AlLiNaGe (P-3m1, #164) by r²SCAN → V/N 19.3 Å3/atom
BN (P6_3mc, #186) by HSE06+D3 → V/N 5.8 Å3/atom; vs lab value: BN (F-43m): volume = 5.91 Å³/atom (diffraction)
Ir3O5 (Pmn21) by r²SCAN → ΔE_f -0.83 eV atom⁻¹
RhTi4N3 (P63/mmc) by r²SCAN → modulus of rigidity 85.8 GPa
HfCaO (Cm, #8) by r²SCAN → highest magnetic moment on any atom 0.19 Bohr magnetons, saturation magnetization 0.01 T, absolute spin polarisation at the Fermi level 4 %
Cu3NiO6 (C2) by r²SCAN+U → highest magnetic moment on any atom 1.46 Bohr magnetons, saturation magnetization 0.00 T
BaCuGaP2 (P3m1) by r²SCAN → V/N 21.6 Å3/atom
Li2Mn2GeO5 (Cm) by r²SCAN → V/N 11.6 Å3/atom
Ni2AlO4 (Fd-3m) by r²SCAN → ΔE_f -1.86 eV atom⁻¹
Mo6SrSe5S (Pm, #6) by r²SCAN+rVV10 → net spin moment 0.00 μB/atom
RuNbCrSe6 (C2/m, #12) by r²SCAN+rVV10 → net spin moment 0.00 μB/atom
CoFe3Y2Si4 (P-4m2, #115), double counting: fixed, bands: r2scan, kelvin: 600 by r²SCAN+DMFT at 600 K with a fixed double counting, paramagnetic → paramagnetic DMFT band gap 0.0 eV, largest persistent on-site moment along one axis in the paramagnetic DMFT solution 0.92 Bohr magnetons, largest unscreened (instantaneous) local moment along one axis within DMFT 1.93 Bohr magnetons
ZrGaO4 (I4/mcm, #140) by r²SCAN → theoretical density 5.80 g/cc, formation energy with respect to competing phases 323 meV per atom, crystal binding energy relative to isolated atoms 5.74 eV atom⁻¹, N(E_F) 0.46 per eV per atom
IrMnB (Amm2, #38) by r²SCAN → V/N 11.5 Å3/atom
MoHf3N6 (P2_1/m, #11) by r²SCAN → V/N 12.5 Å3/atom
rutile IrO2 by r²SCAN → net spin moment 0.00 μB/atom
GaW2 (Cmcm, #63) by r²SCAN → ΔE_f 0.18 eV atom⁻¹
MnTiSb (P4/nmm, #129) by r²SCAN → net spin moment 0.00 μB/atom
ScRbS2 (R-3m, #166) by r²SCAN+rVV10 → theoretical density 3.36 g/cc, formation energy with respect to competing phases -59 meV per atom, crystal binding energy relative to isolated atoms 4.81 eV atom⁻¹
MgCu4O3 (Ima2, #46) by r²SCAN → V/N 11.0 Å3/atom
Mo3SnSiN5 (R-3m, #166) by r²SCAN+rVV10 → V/N 11.4 Å3/atom
Fe3TiAs4 (Pm, #6), double counting: fixed, bands: r2scan, kelvin: 600 by r²SCAN+DMFT at 600 K with a fixed double counting → minimum of the magnetic-ion character at the VBM and at the CBM (DMFT, 0 if gapless or if the gap is set by a wide band) 0.00 %
Fe6Mn2ReScGe2 (P3m1, #156) by rVV10 → theoretical density 8.66 g/cc, formation energy with respect to competing phases 116 meV per atom, N(E_F) 0.73 per eV per atom
RuBi6O12 (P-1, #2) by HSE06 → theoretical E_gap 0.43 eV
Sr3Co2O5(OH)2·2H2O (C2, #5) by r²SCAN+U+rVV10 → V/N 10.6 Å3/atom
(001)-oriented Hg3CaAs6O18Br2 surface (P1, #1) by r²SCAN → surface formation energy 0.02 J/m²
NaTiSe2 (R-3m), u: 3.3, j: 0.47, bands: r2scan, kelvin: 760 by r²SCAN+DMFT on the frontier bands at 760 K with U = 3.3 eV and J = 0.47 eV → instantaneous local magnetic moment along one axis from DMFT on the frontier bands 1.01 Bohr magnetons
CoAc2N2 (I4/mmm, #139) by r²SCAN → ΔE_f -0.99 eV atom⁻¹
Li2Pd2H (Cmce), (010) surface by PBEsol → work function Φ 3.88 eV
(112)-oriented Mn2Cr2Mo surface (I4/mmm, #139) by r²SCAN+rVV10 → work function Φ 4.33 eV
Bi2Cu4O (Amm2, #38) by r²SCAN+rVV10 → theoretical density 9.86 g/cc, formation energy with respect to competing phases 208 meV per atom, crystal binding energy relative to isolated atoms 3.61 eV atom⁻¹, N(E_F) 0.34 per eV per atom
ReK2Cl2F4 (P2_1/m, #11) by r²SCAN → V/N 25.7 Å3/atom